Calculated properties

Within GGA-PBEsol, α-Si3N4 (P31c) (+1.6% uniaxial strain along [0001]) is found to have an electron effective mass m* of 0.72 m_e. Measurements on Si3N4 (amorphous) find an electron mass of 0.5 m_e (film, approximate value).
Within PBEsol+D3(BJ), Si$_2$As$_2$O (Cmc2$_1$) (-2.25% isotropic strain within the (100) plane) is found to have an electron effective mass m* of 0.35 m_e.
Within GGA-PBE, Zn$_3$InGaO$_6$ (zinc indium gallium oxide) (R3m) is found to have an electron effective mass m* of 0.17 m_e. Experiment gives Zn3InGaO6 (R-3m) an electron mass of 0.2 m_e (Seebeck coefficient against carrier density).
Zn7SSe6 (Imm2) was studied in PBEsol+D3, where its electron effective mass m* equals 0.11 m_e.
Within LDA, Sr$_2$GaNbO$_6$ (strontium gallium niobium oxide) (P4/mmm) is found to have an electron effective mass m* of 0.39 m_e.
Within SCAN, GaB$_5$N$_6$ (P$\bar{6}$2m) (remark: doubtful) is found to have an electron effective mass m* of 1.05 m_e.
ordered Ba$_{0.5}$Sr$_{0.5}$TiO$_3$ (Fm$\bar{3}$m) was studied in GGA-PBE, where its electron effective mass m* equals 0.59 m_e.
CaPbSn2O6 (Pmm2) was studied in GGA-PBEsol, where its electron effective mass m* equals 0.27 m_e.
A 2D sheet of ordered BaSn$_{0.5}$Ge$_{0.5}$Se$_2$ was studied in GLLB-SC, where its electron effective mass m* equals 0.30 m_e.
Within GGA-PBEsol, Cs$_2$AgYCl$_6$ (cesium silver yttrium chloride) (Fm$\bar{3}$m) (+4.5% uniaxial deformation along [001], cell otherwise fixed) is found to have an electron effective mass m* of 0.38 m_e.
cubic ZrO2 (Fm-3m) (at 1.5 GPa) was studied in RPBE, where its electron effective mass m* equals 0.80 m_e.
YGa$_3$N$_4$ (yttrium gallium nitride) (Pc) was studied in vdW-DF-cx, where its electron effective mass m* equals 0.21 m_e.
Within LDA, tantala (Cm) (shear strain of +2.25% between the [001] and [010] directions) is found to have an electron effective mass m* of 2.58 m_e.
ordered Ba$_{0.5}$Sr$_{0.5}$HfO$_3$ (P4/mmm) (+1.6% biaxial strain in (110), no Poisson relaxation) was studied in GGA-PBE, where its electron effective mass m* equals 0.47 m_e.
Mg$_2$ZnO$_3$ (magnesium zinc oxide) (Immm) was studied in GGA-PBE, where its electron effective mass m* equals 0.30 m_e.
Within rev-vdW-DF2, Ge$_2$As$_2$Te$_5$ (P$\bar{3}$m1) (+1.6% biaxial strain in (0001), no Poisson relaxation) (remark: doubtful: the gap is so narrow that the bands may be inverted) is found to have an electron effective mass m* of 0.07 m_e.
thallium lead iodide (Pm$\bar{3}$m) was studied in GGA-PBE, where its electron effective mass m* equals 0.17 m_e.
Pb$_2$AlTaO$_6$ (lead aluminum tantalum oxide) (P4/mmm) (+1% isotropic strain within the (001) plane) was studied in GGA-PBE (remark: doubtful), where its electron effective mass m* equals 0.44 m_e.
PbHgS2 (P-4m2) was studied in r²SCAN, where its electron effective mass m* equals 0.28 m_e.
Within GGA-PBE, LaBiAl2O6 (P-3m1) (on the lattice of LaYAl2O6) is found to have an electron effective mass m* of 0.47 m_e.
Within GGA-PBEsol, ScBiAl2O6 (R32) is found to have an electron effective mass m* of 0.47 m_e.
Within GLLB-SC, TaNbO$_5$ (tantalum niobium oxide) (P2/m) (remark: doubtful) is found to have an electron effective mass m* of 1.84 m_e.
LaPb$_2$TaO$_6$ (lanthanum lead tantalum oxide) (R$\bar{3}$) was studied in WC, where its electron effective mass m* equals 0.44 m_e.
SrPbTi$_2$O$_6$ (strontium lead titanium oxide) (Pmm2) was studied in GGA-PBE (remark: doubtful), where its electron effective mass m* equals 0.93 m_e.